SevenNet-0 (machine-learned potential) gives rhombohedral ordered Cd<sub>0.4</sub>Mg<sub>0.4</sub>Zn<sub>0.2</sub>Te (space group R3m) a Voigt–Reuss–Hill shear modulus of 11.46 GPa, a VRH-averaged elastic modulus E of 31.14 GPa, a C<sub>11</sub> of 53.68 GPa, a C<sub>12</sub> of 28.62 GPa, a C<sub>13</sub> of 26.51 GPa and a C<sub>33</sub> of 58.77 GPa. vdW-DF-cx gives rock-salt SnTe (space group Fm-3m) a Voigt–Reuss–Hill shear modulus of 26.41 GPa, a VRH-averaged elastic modulus E of 65.82 GPa, a C<sub>11</sub> of 130.4 GPa, a C<sub>12</sub> of -0.41 GPa, a C<sub>44</sub> of 12.86 GPa and a ν<sub>VRH</sub> of 0.246. In experiments on it, the shear modulus is 20.8 GPa (isotropic average of measured elastic constants), the Young's modulus is 51.2 GPa (ultrasonic pulse echo), the C11 is 112.5 GPa (298 K), the C12 is 2.1 GPa (298 K), the C44 is 9.7 GPa (single crystal) and the Poisson's ratio is 0.267 (isotropic average of measured elastic constants).